Computed values

In₅NSb₄ [No. 82] / PBEsol / C44: 29.79 GPa / Poisson's ratio from the Hill-averaged bulk and shear moduli: 0.313 / speed of sound (longitudinal, polycrystalline): 3.688 km s⁻¹ / v_t (polycrystal): 1.923 km s⁻¹ / elastic-constant Debye temperature T_D: 207.4 K
Au₂P₂SSe₃ [No. 8] / r2SCAN+D3(BJ) / formation energy per atom: -0.06 eV per atom
CuIr₂ [No. 164] / PBEsol / elastic-constant Debye temperature T_D: 399.8 K
Cs₂LiNaO₄Zn₂ [No. 8] / r2SCAN / Cs-site bond distance averaged over the first neighbor shell: 3.295 Å
Ti3Co2Ir3 [P-62m], -2.4% uniaxial strain along [0001] / PBEsol (remark: without LO-TO splitting) / highest Γ-point phonon frequency: 280 1/cm
2H-gallium monosulfide, uniaxial strain ∥ [0001]: +2.25%, transverse dimensions constant / HSE06+D3(BJ) / calculated direct gap E_g,dir: 2.897 eV; vs measured: unstrained GaS (P63/mmc): smallest direct gap 2.92 eV (modulated reflectance at room temperature)
Nb₆Ti₂Zr [No. 69] / PET-OMat-S (machine-learned potential) / formation energy per atom: 0.05 eV per atom
zirconium orthosilicate [No. 186] / r2SCAN / softest optical mode frequency at q = 0 (negative if unstable): 15.30 1/cm
ScAlN2 [R3m] / PBEsol on HSE06 bands+SOC / electron mobility (directional average, 300 K): 35.71 cm²/(V s) / electron mobility (⊥ c, 300 K): 27.06 cm²/(V s) / electron mobility parallel to c at 300 K: 53.03 cm²/(V s) / average electron mobility μ_e parallel to the strain plane at 300 K: 40.04 cm²/(V s) / electron drift mobility at 300 K, perpendicular to the strain plane: 27.06 cm²/(V s)
ZrPtIn [P63/mmc] / r2SCAN+rVV10 / average volume per atom: 19.2 A^3/atom
Hg₃MgS₄ [No. 121] / PBEsol (remark: without LO-TO splitting) / highest Γ-point phonon frequency: 334 1/cm
AlGa₄InN₆ [No. 156] / PBEsol / B_0: 178 GPa
C₃MoSi₂ [No. 156] / PBEsol+DMFT / largest lasting magnetic moment of any d shell in the paramagnetic regime: 0.163 μ_B / largest instantaneous d-shell magnetic moment: 1.748 μ_B / quasiparticle mass enhancement: 1.132
wurtzite-derived Mg₂N₃Sb / HSE06 / calculated direct gap E_g,dir: 2.717 eV
CoInMg₂Zn₂ [No. 12] / HSE06 (remark: without LO-TO splitting) / highest Γ-point phonon frequency: 282 1/cm
A-lanthanum(III) oxide, +1.6% (101̄0) biaxial strain / PBEsol (remark: without LO-TO splitting) / highest Γ-point phonon frequency: 435 1/cm; vs measured: unstrained La2O3 (P-3m1): highest zone-centre phonon 408 cm⁻¹ (single crystal, Raman spectroscopy)
1T-hafnium disulphide, under uniaxial strain of +3.6% in the [11̄00] direction / M05 / calculated E_gap: 2.78 eV; vs measured: unstrained HfS2 (1T octahedral layered, P-3m1): band gap 1.96 eV
alpha-Bi₂O₅Se [No. 39], +0.8% (100) biaxial strain / r2SCAN+D3(BJ) (remark: without LO-TO splitting) / highest Γ-point phonon frequency: 817 1/cm
geikielite (magnesium metatitanate) [No. 148], +1% (112̄0) biaxial strain / PBEsol / strain energy: 1.900 meV/atom / average in-plane stress (σ_xx + σ_yy)/2 (tensile > 0): 2.943 GPa
As₅Ga₂In₃ [No. 119] / PET-OMAD-S (machine-learned potential) / direction-averaged lattice contribution to the thermal conductivity at 300 K: 12.45 W/m-K / κ_lat ⊥ c at 300 K: 14.08 W/m-K / average lattice thermal conductivity of the isotopically pure crystal at 300 K: 12.49 W/m-K
alpha-lead monoxide [No. 129], under uniaxial strain of -1.5% in the [001] direction / r2SCAN+rVV10 (remark: without LO-TO splitting) / highest Γ-point phonon frequency: 416 1/cm
GaMgPd₂ [No. 123] / SevenNet-0 (machine-learned potential) / softest optical mode frequency at q = 0 (negative if unstable): 81.79 1/cm
Al₃Ba₂GaO₈ [No. 1] / PBEsol / average high-frequency dielectric constant: 3.162 / polarization-averaged long-wavelength refractive index: 1.778
α-cadmium diphosphide, +1.2% (001) biaxial strain / PBEsol / strain energy: 2.061 meV/atom / average in-plane stress (σ_xx + σ_yy)/2 (tensile > 0): 1.197 GPa
BaCu₄Mg₄Sr [No. 65] / HSE06 / DOS near E_F (about ±0.4 eV): 0.476 states/eV per atom / shear modulus (VRH average): 14.82 GPa / VRH-averaged elastic modulus E: 39.24 GPa / maximum zone-centre phonon frequency ω_max of the modelled cell: 239.9 1/cm / BaMg₂Cu₂–SrMg₂Cu₂ mixing energy (I4/mmm endmembers as reference): 4.036 meV/atom / Poisson's ratio from the Hill-averaged bulk and shear moduli: 0.324
AgAl₂AuO₄ [No. 187], 1:1 superlattice / r2SCAN / directional harmonic mean hole mass ⟨1/m_h*⟩⁻¹: 0.482 m0 / maximum zone-centre phonon frequency ω_max of the modelled cell: 801.1 1/cm
Hg₈SeTe₇ [No. 156] / HSE06 (remark: without LO-TO splitting) / highest Γ-point phonon frequency: 162 1/cm
matlockite-type BaFCl [P4/nmm], +2.4% shear strain between [001] and [110] / r2SCAN (remark: without LO-TO splitting) / highest Γ-point phonon frequency: 285 1/cm
Al₃In₄P₆Sb [No. 8], sheared by +1.5% between the [001] and [010] axes / HSE06 / mean nearest-neighbor separation: 2.440 Å / minimum distance from Al to its nearest neighbors: 2.365 Å / longest Al–neighbour distance in the first coordination sphere: 2.609 Å
InGa3AsSb3 [R3m] / r2SCAN+D3(BJ)+SOC (remark: doubtful: it includes the strain energy of another functional's geometry) / formation energy per atom: -0.21 eV per atom
ZrPd2Al [Fm-3m], on the lattice of ZrPd2In / HSE12 / DOS near E_F (about ±0.2 eV): 0.524 states/eV per atom / average v_F: 5.236 10⁵ m/s
O₃PdSr [No. 186] / HSE06 / density: 5.726 g/cm^3 / mean nearest-neighbor separation: 2.088 Å / unit-cell parameter a: 5.533 Å / c lattice constant: 5.295 Å / average distance from the Sr site to its 9 nearest neighbors: 2.763 Å